First-principles data

According to PBE+U, Ca3Gd2Co17Ge8 (Amm2) has a magnetic moment per atom of 0.1 μB/atom. At the DFT-PBEsol level, PbV$_5$Ge$_6$ (P3m1) (with the lattice vectors of PbSi$_5$Ge$_6$) shows a magnetic moment per atom of 0.0 μB/atom. According to DFT-r2SCAN, Pb$_5$HfMn$_4$O$_{15}$ (Cmm2) has a magnetic moment per atom of 0.5 μB/atom. At the HSEsol level, FeCl$_2$ (C2/m) (+1.5% axial strain in the [010] direction) (remark: not the ground state) shows a magnetic moment per atom of 0.0 μB/atom. In experiments on unstrained FeCl2 (R-3m), the saturation moment per atom is 1.467 μB (single crystal, in a saturating field, 4.2 K, saturation magnetisation above the metamagnetic transition).